{"formula": "barium trisulfide", "sg": "#41", "xc": "PBEsol+D3(BJ)", "calculated direct gap Eg,dir [eV]": 0.957, "experiment": "BaS3 (P-421m): optical gap = 2.6 eV (give or take 0.1, at room temperature, from a Tauc plot of transmittance, on a polycrystalline film)"}
{"formula": "La2Al2TeSe3", "sg": "Pm", "case": "on the lattice of La2Ga2TeSe3", "xc": "vdW-DF2", "calculated direct gap Eg,dir [eV]": 0.736}
{"formula": "InBNP", "sg": "#156", "case": "at 10 GPa", "xc": "r2SCAN", "calculated direct gap Eg,dir [eV]": 0.236}
{"formula": "PbCdC4N4S4", "sg": "#5", "xc": "LDA", "calculated direct gap Eg,dir [eV]": 2.776}